Calculated properties

Mg-Zr-Sc compound Mg2Zr2Sc in #139
functional: LDA
V/N: 21.3 Å³/atom

B2 CoGa, +1.5% biaxial strain in the (111) plane
functional: HSE06
V/N: 11.7 Å³/atom
experimental value: unstrained CoGa (Pm-3m): volume 11.92 Å³/atom (diffraction)

Sn3S2Te in #71
functional: r²SCAN
V/N: 27.1 Å³/atom

Mn2CoPt2Pd3 in Amm2
functional: PET-OMat-S (machine-learned potential)
V/N: 14.6 Å³/atom